Calculated properties

Crystal, Symmetry, Case, Method, Remark, Result, measured
BaO, No. 216, -, r2SCAN, -, bulk modulus K 53 GPa, "BaO (Fm-3m): bulk modulus 70.7 GPa (298 K, adiabatic)"
Mn₄Si₇, No. 116, interstitial C, r2SCAN, -, relaxation volume Ω_rel of an interstitial carbon atom 8.9 Å^3; change in total magnetic moment of the cell on adding one C atom 2 Bohr magnetons, -
Pb₅Bi₃(211) surface, No. 140, -, r2SCAN+rVV10, -, surface energy per unit area 0.48 J m⁻², -
Ag2InGaSe4, I-4, -, a fit to the RPA's screening (on r2SCAN's bands), -, inverse range of the dielectric screening 1.19 Å⁻¹, -
InNbTeO₅(TeO₃), No. 29, -, r2SCAN+rVV10, -, shear modulus G 44 GPa; Young's modulus 113 GPa, -
BaPd₂S₄, No. 11, -, HSE06, -, computed Eg^dir 1.99 eV; computed E_gap with SO coupling 1.79 eV, -
Zr₂TiN₃, No. 71, -, PBEsol, -, net magnetic moment μ 0.00 μB per atom, -
Mn₆Co₅Ga(112̄1) surface, No. 156, -, r2SCAN, -, surface energy per unit area 2.22 J m⁻², -
layered alpha-LiAlO₂, -, -, r2SCAN+rVV10, -, formation energy from the elements -3.01 eV/atom, "LiAlO2 (P41212): formation enthalpy -1190 kJ/mol (298 K, Kubaschewski's thermochemical tables)"
Sc₄HfN₄, No. 166, -, r2SCAN, -, formation energy from the elements -1.91 eV/atom, -
La₂ZnO₄, No. 62, -, DD-r2SCANH with spin-orbit coupling, -, computed band gap Eg 5.35 eV, -
chalcopyrite AgGaSe₂, No. 122, -, HSE06, -, computed Eg^dir 1.43 eV; computed E_gap with SO coupling 1.37 eV, "band gap 1.8 eV (powder, optical band gap), band gap 1.8 eV (chalcopyrite, 298 K)"
Sn₂WO₅, No. 14, -, r2SCAN+rVV10, -, net magnetic moment μ 0.00 μB per atom, -
V2Sb, Pmmn, (001) surface, r2SCAN, -, workfunction 3.70 eV, -
ScZrN₂, No. 123, dilute Ca impurity, r2SCAN, -, solution energy of Ca relative to its pure element -1.84 eV; calcium solution energy E_sol at saturation 0.30 eV; Ca solute misfit volume ΔV 4.4 Å^3, -
CuBe₃S₄, No. 121, -, r2SCAN, -, cell volume per atom 15.2 Å^3/atom, -
La₂MgMnO₆, No. 148, -, r2SCAN, the magnetic order is undecided, net magnetic moment μ 0.00 μB per atom, -
CaSnTeO₆(0001) surface, No. 149, -, r2SCAN+rVV10, -, surface energy per unit area 1.04 J m⁻², -
SrSn2P2, R-3m, -, r2SCAN+rVV10, -, net magnetic moment μ 0.00 μB per atom, -
Te₂SeO₇, No. 31, -, HSE06, -, computed Eg^dir 4.71 eV, -
AcAu₄Zn₆(112̄1) surface, No. 187, -, r2SCAN, -, surface energy per unit area 1.01 J m⁻², -
ordered CdTe₀.₅Se₀.₂₅S₀.₂₅, No. 121, interstitial Ag, "the study of a defect (r2SCAN+rVV10, against HSE06's band edges)", -, mid-gap defect formation energy in the most favourable chemical-potential limit 0.58 eV; interstitial formation energy at mid-gap (elemental reference) 0.58 eV, -
TaVC, P21/m, (001) surface, r2SCAN, -, workfunction 4.85 eV, -
ordered Cd₀.₁₂₅Zn₀.₈₇₅InAlO₄, No. 42, -, r2SCANh, -, computed band gap Eg 3.09 eV, -
κ-Hf₉Mo₄Si(101̄0) surface, -, -, r2SCAN, -, surface energy per unit area 2.18 J m⁻², -
ε-FeSi, No. 198, -, r2SCAN, -, cell volume per atom 11.0 Å^3/atom, -
Lu₂V₂O₇, No. 2, neutral vanadium vacancy, r2SCAN+U, -, M_tot(with vacancy) − M_tot(pristine) -5 Bohr magnetons, -
GaTi₃N₂, No. 194, neutral N vacancy, r2SCAN, -, M_tot(with vacancy) − M_tot(pristine) 0.00 Bohr magnetons, -
Ca3NiV12O32, C2/m, -, r2SCAN+U, -, computed band gap Eg 1.00 eV, -
Cu₂₄Al₇Pb, No. 44, -, r2SCAN, -, shear modulus G 50 GPa; Young's modulus 135 GPa, -
Mg₇MnSc₁₆O₃₂, No. 215, -, r2SCAN0, -, formation energy from the elements -3.61 eV/atom, -
Mn₂CoB₂, No. 127, -, r2SCAN, -, largest atomic magnetic moment 2.79 Bohr magnetons; μ_0M_s 1.78 T; magnitude of the spin polarisation of the Fermi-level density of states 47 %; ferromagnetic stabilization energy relative to the lowest competing magnetic order 95 meV per magnetic atom, -